In experiments on Sb2Te3 (R-3m), the shear modulus is 18 GPa (polycrystal, 300 K, resonant ultrasound) and the Young's modulus is 45 GPa (polycrystal, 300 K, resonant ultrasound).
Q: What does DFT-LDA give for Sb$_2$Te$_3$ [No. 166]?
A: The VRH shear modulus G is 29.65 GPa, the E$_{Hill}$ is 74.63 GPa, the elastic stiffness coefficient c$_{11}$ is 91.13 GPa, the elastic stiffness coefficient c$_{12}$ is 25.29 GPa, the elastic stiffness coefficient c$_{13}$ is 39.23 GPa and the elastic stiffness coefficient c$_{33}$ is 74.11 GPa.

Measurements on O2Sn (P42/mnm) find a band gap of 3.5 eV (n-type electrode).
Task: estimate the PBE0@PBE result for tetragonal rutile O$_2$Sn (+3% [001] uniaxial strain).
Answer: calculated direct band gap 3.261 eV

Task: estimate the GGA-PBE result for MoN$_2$Ti [No. 164] (+3% [1-100] uniaxial strain, lateral dimensions fixed).
Answer: average nearest-neighbor distance ⟨d$_{NN}$⟩ 2.164 Å, d$_{min}$(N–first shell) 2.149 Å and maximum distance from N to its first-shell neighbors 2.218 Å

Task: estimate the GGA-PBEsol result for Al2BP3 [C222].
Answer: E − E(I-4m2 ordering) -41.27 meV atom⁻¹